Computed values

We ran DFT (PBEsol) on HfSiC2 in P3m1 and found that its calculated band-gap energy is 0.90 eV.

When hematite (ferric oxide) ((0001) in-plane biaxial strain of +1.5%) is calculated with r2SCAN meta-GGA (remark: doubtful: the run may have ended in a false, metastable or unconverged electronic or spin state), the calculated band-gap energy is 1.22 eV. In the lab, unstrained Fe2O3 (hematite (corundum type), R-3c) shows a band gap of 2.0 eV (literature experiment).